Simulation summary

formula  space group  case  functional  V/N [Å³ per atom]  experiment
SnSi2O6  #5  -1.6% (001) biaxial strain  SevenNet-0+D3(BJ) (machine-learned potential)  14  -
MnP-type PtSi  -  -  r2SCAN+rVV10  15  volume = 14.79 Å³/atom (diffraction)
KRbH4N2  #6  -  r2SCAN  14  -
ordered Sc0.5In0.5N  #123  -  PBE  12  -